DFT results

## orthorhombic SnPb<sub>2</sub>SeTe<sub>2</sub> [No. 44], (010) biaxial strain, ε = +0.8%
r2SCAN meta-GGA results
a: 4.527 Å
b lattice parameter: 6.363 Å
unit-cell parameter c: 13.72 Å
ρ<sub>calc</sub>: 7.290 g/cm^3
mean nearest-neighbor separation: 3.072 Å
minimum first-shell distance around Sn: 3.084 Å

## hexagonal Al<sub>3</sub>Zr<sub>3</sub>C<sub>5</sub> [No. 194], uniaxially strained by +3% along [0001]
DFT (PBEsol) results
a: 3.317 Å
unit-cell parameter c: 28.28 Å
ρ<sub>calc</sub>: 5.109 g/cm^3
mean nearest-neighbor separation: 2.146 Å
minimum first-shell distance around Zr: 2.301 Å
longest Zr–neighbour distance in the first coordination sphere: 2.484 Å
measured: unstrained Al3Zr3C5 (P63/mmc): a = 3.347, c = 27.642 Å (powder, X-ray diffraction), density 5.02 g/cm³ (ceramic)

## tetragonal PbCu<sub>2</sub>GeS<sub>4</sub> [No. 82], (001) biaxial strain, ε = -2.4%
r2SCAN meta-GGA results
a: 5.401 Å
unit-cell parameter c: 11.73 Å
ρ<sub>calc</sub>: 5.193 g/cm^3
mean nearest-neighbor separation: 2.341 Å
minimum first-shell distance around Cu: 2.338 Å
longest Cu–neighbour distance in the first coordination sphere: 2.341 Å

## monoclinic NiFe<sub>2</sub> [No. 12], (001) biaxial strain, ε = -1%
DFT (PBEsol) results
a: 12.80 Å
b lattice parameter: 2.423 Å
unit-cell parameter c: 4.367 Å
ρ<sub>calc</sub>: 8.771 g/cm^3
mean nearest-neighbor separation: 2.423 Å
minimum first-shell distance around Fe: 2.423 Å